Calculated properties

K$_2$NaLiS$_2$ (#115); WC; calculated E$_g$^dir: 2.867 eV
Sb$_2$SiO$_5$ (#36); DD-RSH-CAM; calculated E$_g$^dir: 4.791 eV
NaSnAlF$_6$ (#1); HSE06; calculated E$_g$^dir: 5.870 eV; hole effective mass (harmonic mean over directions): 2.051 m₀
HfSn$_3$SSe$_7$ (#156), (0001)-plane biaxial strain: -1.2%; B3LYP; calculated E$_g$^dir: 2.046 eV
Zn$_2$SnSiAs$_4$ (#121), (001)-plane biaxial strain: +0.8%; AK13; calculated E$_g$^dir: 0.716 eV
Ba$_2$Ca$_2$SiGeS$_8$ (#6); DD-RSH-CAM; calculated E$_g$^dir: 4.520 eV
IrPS (#198), uniaxial strain ∥ [001]: +3.6%, transverse dimensions constant; r2SCAN+rVV10; calculated E$_g$^dir: 2.461 eV
BAs (R-3m), on the lattice of BP; GGA-PBEsol; calculated E$_g$^dir: 2.284 eV [lab value: unstrained BAs (zinc blende, F-43m): smallest direct gap 4.12 eV (300 K, spectroscopic ellipsometry)]
ZnIn$_4$As$_4$S (#160), in the ZnIn$_4$P$_4$S lattice; r²SCAN; calculated E$_g$^dir: 0.457 eV
Zn$_2$Mg$_2$SeTe$_3$ (#160), uniaxial strain ∥ [11$\bar{2}$0]: +2%, transverse dimensions constant; HSE06; calculated E$_g$^dir: 2.286 eV; E(ε) − E(0): 2.686 meV atom⁻¹; axial stress under uniaxial loading (tensile positive): 1.435 GPa
HfSn3S8 (R-3m), on the lattice of TiSn3S8; HSE06; calculated E$_g$^dir: 1.606 eV
B$_3$PAsSb (#8); evGW0@r2SCAN; calculated E$_g$^dir: 1.706 eV
chalcopyrite BeSiN$_2$, (110)-plane biaxial strain: -1%; mBJ; calculated E$_g$^dir: 5.063 eV
CsNaGe2H6 (Pm); SCAN0; calculated E$_g$^dir: 3.869 eV
Sr$_3$Y$_2$O$_6$ (#139); GGA-PBEsol; calculated E$_g$^dir: 2.834 eV
Al$_2$AsSb (#31), under an applied pressure of 3 GPa; DSH; calculated E$_g$^dir: 1.401 eV
Ga$_3$P$_2$Sb (#119), (001)-plane biaxial strain: +2.4%; HSE06; calculated E$_g$^dir: 1.139 eV [lab value: Ga3P2Sb (alloy, F-43m): band gap 1.65 eV (film)]
RuIn$_3$ (#136), under uniaxial strain of +2.4% in the [110] direction; GGA-PBEsol (remark: doubtful: the gap is so narrow that the bands may be crossed or inverted); calculated E$_g$^dir: 0.448 eV
CdGaAlSSe$_3$ (#1), (001)-plane biaxial strain: +2%; TM (remark: doubtful: the cell isn't fully relaxed); calculated E$_g$^dir: 2.239 eV
In$_3$Ga$_5$P$_2$As$_6$ (#160), (0001)-plane biaxial strain: -0.8%; GW (G0W0@r2SCAN); calculated E$_g$^dir: 0.807 eV
diamond (C), (110)-plane biaxial strain: -3%; HSEsol; calculated E$_g$^dir: 6.527 eV [lab value: unstrained C (diamond, Fd-3m): smallest direct gap 7.5 eV (approximate)]
K$_2$Mg$_3$SnP$_4$ (#21); HSE06; calculated E$_g$^dir: 2.158 eV
β-Mg$_2$V$_2$O$_7$; DD-r2SCANH; calculated E$_g$^dir: 5.518 eV
HfZrSe$_2$Te$_2$ (#8), +3% (100) biaxial strain, out-of-plane dimension fixed; optB88-vdW; calculated E$_g$^dir: 0.184 eV